DFT results

According to r2SCAN+D3(BJ), H4CuO2Cl2 in Pmna has a cell volume per atom of 11.8 A^3/atom. In experiments on H4CuO2Cl2 (Pmna), the volume is 12.57 Å³/atom (diffraction).